Calculated properties

## Os2PO5 (space group I41/amd, tetragonal), -1% uniaxial strain parallel to [001]
r²SCAN results
V/N: 11.7 Å³ per atom

## BiNbO4 (space group P2/c, monoclinic)
r²SCAN results
V/N: 13.2 Å³ per atom
measured: BiNbO4 (P-1): volume 13.55 Å³/atom (diffraction)

## MoReS4 (space group P-6m2, hexagonal)
mBEEF results
DOS spin polarization near E_F: 28.84 %
largest atomic spin magnetic moment: 0.542 Bohr magnetons

## C16H24Br4CuN2 (space group C2, monoclinic), in the C16H24Cl4CuN2 lattice
HSE06+D3 results
net spin moment: 0.02 μ_B/atom

## C2H6N10S2 (space group P-1, triclinic), -0.5% (001) biaxial strain
PBE0-1/3 results
theoretical VBM–CBM gap: 4.79 eV

## HfScZn4 (space group P63mc, hexagonal)
r2SCAN+SOC results
formation energy per atom: -0.29 eV/atom

## CrAs2Se6 (space group R3, rhombohedral)
LDA results
remark: doubtful: the average over energy may be far from the value at the Fermi level itself, and can even change the other way
DOS spin polarization near E_F: 67.43 %

## W4Ir2PtAg (space group Pmm2, orthorhombic), +1% (001) biaxial strain
r²SCAN results
lattice constant a: 2.791 Å
lattice parameter b: 4.533 Å
c-axis length: 9.780 Å
ρ: 19.09 g/cm^3
mean nearest-neighbour (NN) spacing: 2.773 Å
min. Ir–1NN distance: 2.753 Å

## SrTiN2O8 (space group C2/c, monoclinic)
GGA-PBEsol results
V/N: 11.4 Å³ per atom

## Sc2S3 (space group Fddd, orthorhombic)
GGA-PBEsol results
remark: doubtful
average electron effective mass: 0.41 m_e

## Al3B5N8 (space group P-6m2, hexagonal), under 6 GPa pressure
r2SCAN+D3(BJ) results
lattice constant a: 2.737 Å
c-axis length: 24.40 Å
ρ: 2.591 g/cm^3
mean nearest-neighbour (NN) spacing: 1.594 Å
min. B–1NN distance: 1.580 Å
distance from B to its farthest first-shell neighbor: 1.580 Å

## TiCuSi (space group P63/mmc, hexagonal)
GGA-PBEsol results
N(E) within ~0.2 eV of E_F: 0.416 states/eV per atom
arithmetic mean of the Voigt and Reuss shear moduli: 95.25 GPa
polycrystalline Young's modulus (Hill): 238.7 GPa
elastic stiffness c11: 319.6 GPa
elastic stiffness c12: 114.2 GPa
elastic stiffness c13: 103.6 GPa

## VNi5 (space group Cmmm, orthorhombic), -1.5% uniaxial strain parallel to [001]
MEAM (force field) results
remark: doubtful: it relaxed to a cell whose proportions differ from the given one's by over 8%
V/N: 11.5 Å³ per atom

## ZrSe2 (space group R-3m), on the lattice of SnSe2
rev-vdW-DF2 results
elastic stiffness c33: 29.67 GPa
elastic stiffness c44: 4.48 GPa
Poisson's ratio (Hill): 0.261

## C18H14O2Se2 (space group P-1, triclinic)
r2SCAN+D3(BJ) results
lowest ω_opt(Γ) (< 0 if imaginary): 43.83 cm-1

## TlRhSe2 (space group R-3m, rhombohedral)
PET-OMat-S (machine-learned potential) results
elastic stiffness c44: 18.74 GPa
Poisson's ratio (Hill): 0.302
longitudinal wave velocity of the polycrystalline aggregate: 2.987 km/s
polycrystalline shear wave velocity: 1.590 km/s
Debye temperature from elastic wave velocities: 184.9 K